Computed values

Compound & Space group & Functional & Result & observed \\
\hline
C$_{11}$H$_{10}$N$_2$ & P$\bar{1}$, triclinic & HSE & calculated direct band gap 4.37 eV; calculated E$_g$^SOC 4.37 eV & - \\
Cs$_3$SnSb$_3$ & Cm, monoclinic & HSE & calculated direct band gap 0.22 eV; calculated E$_g$^SOC 0.16 eV; calculated direct gap E$_g$,dir with spin-orbit coupling included 0.16 eV & - \\
RbAgCu$_2$Br$_4$ & I222, orthorhombic & HSE & calculated direct band gap 3.88 eV; calculated E$_g$^SOC 3.10 eV & - \\
Ba$_4$N$_2$HI & R$\bar{3}$m, rhombohedral & HSE & calculated direct band gap 2.01 eV; calculated E$_g$^SOC 1.94 eV; calculated direct gap E$_g$,dir with spin-orbit coupling included 2.00 eV & - \\
Fr$_3$TiF$_6$ & Immm, orthorhombic & HSE & calculated direct band gap 2.67 eV; calculated E$_g$^SOC 2.63 eV & - \\
NH$_4$SCN & P2$_1$/c, monoclinic & HSE & calculated direct band gap 5.54 eV; calculated E$_g$^SOC 5.46 eV & - \\
C12H16Cl2MnN2O3 & P-1 & HSE & calculated direct band gap 3.82 eV & - \\
RbK2Np3S8 & Cm & HSE & calculated direct band gap 1.44 eV & - \\
Na2SrHgBr6 & R3 & r2SCAN+rVV10 & calculated direct band gap 2.87 eV; calculated E$_g$^SOC 2.70 eV & - \\
RbTlGeSeS$_2$ & C2/m, monoclinic & HSE & calculated direct band gap 2.68 eV; calculated E$_g$^SOC 2.25 eV; calculated direct gap E$_g$,dir with spin-orbit coupling included 2.58 eV & - \\
Ba$_3$WO$_5$I$_2$ & Cmcm, orthorhombic & r²SCAN & calculated direct band gap 3.84 eV; calculated E$_g$^SOC 3.54 eV & - \\
SrAgCrSe$_3$ & P2$_1$/m, monoclinic & HSE & calculated direct band gap 1.01 eV & - \\
CuIrTaO$_6$ & P4$_2$nm, tetragonal & HSE & calculated direct band gap 1.51 eV & - \\
C20H8CoN6S8 & P-1 & HSE & calculated direct band gap 1.24 eV & - \\
Ba2YGaTe5 & Cmc21 & HSE & calculated direct band gap 1.08 eV; calculated E$_g$^SOC 0.82 eV; calculated direct gap E$_g$,dir with spin-orbit coupling included 0.82 eV & band gap = 1.08 eV (powder, diffuse reflectance) \\
C$_{11}$H$_{13}$ClN$_2$O$_2$ & P2$_1$, monoclinic & HSE & calculated direct band gap 4.17 eV; calculated E$_g$^SOC 4.17 eV & - \\
NaTlMg$_2$F$_6$ & P4/mmm, tetragonal & HSE & calculated direct band gap 5.65 eV; calculated E$_g$^SOC 5.36 eV; calculated direct gap E$_g$,dir with spin-orbit coupling included 5.36 eV & - \\
ScCl$_3$·6H$_2$O & P2$_1$/c, monoclinic & HSE & calculated direct band gap 6.21 eV; calculated E$_g$^SOC 6.18 eV & - \\
CaCuO2 & Pnma & r2SCAN+U & calculated direct band gap 1.47 eV & - \\
GeV3O9 & Cc & HSE & calculated direct band gap 1.98 eV & - \\
Cu$_2$PO$_4$ & P$\bar{1}$, triclinic & HSE & calculated direct band gap 1.07 eV & - \\
Tl$_4$HgBr$_6$ & P4/mnc, tetragonal & HSE & calculated direct band gap 2.52 eV; calculated E$_g$^SOC 2.50 eV; calculated direct gap E$_g$,dir with spin-orbit coupling included 2.50 eV & - \\
Ba2AgAs & R-3m & HSE & calculated direct band gap 1.18 eV; calculated E$_g$^SOC 1.08 eV & - \\
TlAg$_2$SrF$_8$ & P2/m, monoclinic & HSE & calculated direct band gap 0.33 eV & - \\
NaMg4Bi3 & R-3m & HSE & calculated direct band gap 0.50 eV; calculated E$_g$^SOC 0.00 eV & - \\
Ac$_6$MnSi$_2$S$_{14}$ & P3, trigonal & r2SCAN+rVV10 & calculated direct band gap 1.97 eV; calculated E$_g$^SOC 1.94 eV & - \\
Y2GeTaN5 & Cmc21 & HSE & calculated direct band gap 1.44 eV; calculated E$_g$^SOC 1.14 eV; calculated direct gap E$_g$,dir with spin-orbit coupling included 1.43 eV & - \\
GeOSe & I212121 & HSE & calculated direct band gap 3.17 eV; calculated E$_g$^SOC 2.51 eV & - \\
PuTaO4 & P2/c & HSE & calculated direct band gap 3.14 eV & - \\
elpasolite Rb$_2$NaFeF$_6$ & - & r2SCAN+U & calculated direct band gap 3.96 eV & - \\
Sr(NH$_2$)$_2$ & I4$_1$/amd, tetragonal & GW (G0W0 from r2SCAN) & calculated direct band gap 5.37 eV; VBM quasiparticle weight Z 0.79; quasiparticle residue at the bottom of the conduction band 0.86; calculated E$_g$^SOC 5.22 eV; calculated direct gap E$_g$,dir with spin-orbit coupling included 5.35 eV & - \\
Cs2PdBr3F & Amm2 & HSE & calculated direct band gap 2.81 eV; calculated E$_g$^SOC 2.72 eV & - \\